{"formula": "F₆PdTl₂", "sg": "Fm-3m, #225", "case": "uniaxial strain ε = -1.5% along [110]", "xc": "PET-MAD-S 1.6 (machine-learned potential)", "cell volume per atom [Å³ per atom]": 17.4}
{"formula": "HfZr₄", "sg": "Immm, #71", "case": "(010) in-plane biaxial strain of -2%", "xc": "r2SCAN meta-GGA", "cell volume per atom [Å³ per atom]": 22.3}
{"formula": "HfZr2Cu", "sg": "P4/mmm", "case": "-0.8% biaxial strain in the (001) plane", "xc": "optB88-vdW", "cell volume per atom [Å³ per atom]": 19.7}
{"formula": "AlCaMgZn₂", "sg": "I-4m2, #119", "xc": "DFT (PBEsol)", "cell volume per atom [Å³ per atom]": 20.2}
{"formula": "Ga2AlN2P", "sg": "Imm2", "case": "+1% biaxial strain in the (100) plane", "xc": "DFT (PBEsol)", "cell volume per atom [Å³ per atom]": 13.9}
{"formula": "Ba₂SeTe", "sg": "P4/mmm, #123", "xc": "rev-vdW-DF2", "cell volume per atom [Å³ per atom]": 40.5}
{"formula": "As₂KMg₂Na", "sg": "P4mm, #99", "xc": "DFT-LDA", "cell volume per atom [Å³ per atom]": 23.7}
{"formula": "Zr6PtPd", "sg": "Pm-3", "xc": "HSE06 hybrid DFT", "cell volume per atom [Å³ per atom]": 20.2}
{"formula": "LaInGe2", "sg": "P-3m1", "xc": "HSE06 hybrid DFT", "cell volume per atom [Å³ per atom]": 25.1}
{"formula": "Ruddlesden–Popper O₇Sr₃Ti₂", "sg": "I4/mmm, #139", "case": "(001) in-plane biaxial strain of -0.8%", "xc": "r²SCAN+D3(BJ)-ATM", "cell volume per atom [Å³ per atom]": 12.7, "experiment": "unstrained O7Sr3Ti2 (I4/mmm): volume 12.92 Å³/atom (diffraction)"}
{"formula": "AgAs₂In₃S₂", "sg": "P-4m2, #115", "case": "under 1.5 GPa", "xc": "r2SCAN meta-GGA", "cell volume per atom [Å³ per atom]": 25.9}
{"formula": "CaMnSn", "sg": "P4/nmm", "xc": "MACE-MPA-0 (machine-learned potential)", "remark": "not the ground state", "cell volume per atom [Å³ per atom]": 25.6, "experiment": "volume 25.16 Å³/atom (diffraction)"}
{"formula": "PdRhTi₄", "sg": "P4/mmm, #123", "case": "(001) in-plane biaxial strain of -1%", "xc": "HSE06 hybrid DFT", "cell volume per atom [Å³ per atom]": 15.4}
{"formula": "YCoBN", "sg": "P4/nmm", "xc": "MS1", "cell volume per atom [Å³ per atom]": 11.2}
{"formula": "Co₃Ge₂Sn₂", "sg": "Immm, #71", "xc": "DFT (PBEsol)", "cell volume per atom [Å³ per atom]": 15.0}
{"formula": "AuCuHfZn", "sg": "F-43m, #216", "xc": "rMS-RPBEl", "cell volume per atom [Å³ per atom]": 15.9}
{"formula": "GaLaRh", "sg": "C2/m, #12", "xc": "DFT (PBEsol)", "cell volume per atom [Å³ per atom]": 20.7}
{"formula": "RbCsZn2P2", "sg": "P-3m1", "xc": "r2SCAN meta-GGA", "cell volume per atom [Å³ per atom]": 27.2}
{"formula": "Ru2CuAg", "sg": "Pmmm", "xc": "optB88-vdW", "cell volume per atom [Å³ per atom]": 14.6}
{"formula": "CCo₂RuSc", "sg": "P4/mmm, #123", "case": "(001) in-plane biaxial strain of +1%", "xc": "r2SCAN meta-GGA", "cell volume per atom [Å³ per atom]": 12.0}
{"formula": "Cd₂OS", "sg": "P3m1, #156", "case": "under 1 GPa", "xc": "r²SCANh", "cell volume per atom [Å³ per atom]": 20.3}
{"formula": "ScAlN2", "sg": "P3m1", "case": "-1% biaxial strain in the (11-20) plane", "xc": "PET-MAD-S 1.6 (machine-learned potential)", "cell volume per atom [Å³ per atom]": 12.3}
{"formula": "Ca₃Ga₃Ge₂O₁₄Sb", "sg": "P321, #150", "xc": "MACE-MPA-0 (machine-learned potential)", "cell volume per atom [Å³ per atom]": 13.2}
{"formula": "AlBP2", "sg": "P3m1", "xc": "rSCAN", "cell volume per atom [Å³ per atom]": 16.0}